Compound  Symmetry  Case  Theory  Result  lab value
trigonal MoNb2TiN4  P3m1, no. 156  -0.5% biaxial strain in the (11-20) plane  GGA-PBEsol  density of states within about 0.2 eV of the Fermi energy 0.382 states/eV per atom; E_strained − E_unstrained 1.042 meV per atom; mean in-plane stress (negative in compression) -3.327 GPa  -
orthorhombic Al2InN3  Cmc2_1, no. 36  -  GGA-PBEsol  directionally averaged hole effective mass (harmonic mean) 0.559 mₑ  -
monoclinic ordered Cd0.75Zn0.25Se0.5Te0.5  Cm, no. 8  -1% uniaxial strain along [001]  GLLB-SC  directionally averaged hole effective mass (harmonic mean) 0.214 mₑ  -
trigonal Te  P3121  -  PBE+D3(BJ)  V/N 32.0 Å³ per atom  volume 34.00 Å³/atom (diffraction)